Simulation summary

DFT-r2SCAN run on Al3GaO6 in No. 7 finished: V/N = 9 Å³ per atom
DFT-r2SCAN run on ZnFeP2 in No. 194 finished: V/N = 15 Å³ per atom
DFT-r2SCAN run on Zr4PtB6 in Cmmm finished: V/N = 12 Å³ per atom
r2SCAN+rVV10 run on ZrAsP in No. 62 finished: V/N = 18 Å³ per atom
DFT-r2SCAN run on Ga2PtCaO5 in No. 10 finished: V/N = 12 Å³ per atom
r2SCAN+rVV10 run on Co3Sb4 in No. 12 finished: V/N = 18 Å³ per atom
r2SCAN+U run on Ni2ZnGeO5 in No. 12 finished: V/N = 10 Å³ per atom
r2SCAN+rVV10 run on ReYNSeF2 in No. 1 finished: V/N = 16 Å³ per atom
DFT-r2SCAN run on CoFeB in No. 46 finished: V/N = 9 Å³ per atom
r2SCAN+rVV10 run on RuRh2Te6 in No. 62 finished: V/N = 23 Å³ per atom
r2SCAN+U+rVV10 run on ScFeSb2O6 in No. 71 finished: V/N = 14 Å³ per atom
DFT-r2SCAN run on Al6Mn4Ni5Ge3O24 in No. 8 finished: V/N = 10 Å³ per atom
DFT-HSE06 run on SnOF2 in Immm finished: V/N = 15 Å³ per atom
r2SCAN+rVV10 run on NiAs-type NiTe in No. 194 finished: V/N = 18 Å³ per atom [experimental value: volume = 18.15 Å³/atom (diffraction)]
r2SCAN+rVV10 run on GaZn2AgS4 in No. 31 finished: V/N = 20 Å³ per atom
r2SCAN+rVV10 run on Zr2PON in Pnnm finished: V/N = 14 Å³ per atom
DFT-r2SCAN run on Al2NiMn in No. 123 finished: V/N = 13 Å³ per atom
r2SCAN+rVV10 run on GaZn2SbN4 in No. 33 finished: V/N = 12 Å³ per atom
DFT-r2SCAN run on Zn3CuO3 in No. 8 finished: V/N = 12 Å³ per atom
DFT-r2SCAN run on RuRhAl2 in P4/mmm finished: V/N = 13 Å³ per atom
r2SCAN+rVV10 run on RbBC8 in Ama2 finished: V/N = 14 Å³ per atom
DFT-r2SCAN run on CaCu5-type LaCo5 in P6/mmm finished: V/N = 15 Å³ per atom [experimental value: volume = 14.96 Å³/atom (diffraction)]
DFT-r2SCAN run on CoFeNbMg3 in No. 216 finished: V/N = 17 Å³ per atom
DFT-r2SCAN run on GaPt3Ru3 in No. 2 finished: V/N = 14 Å³ per atom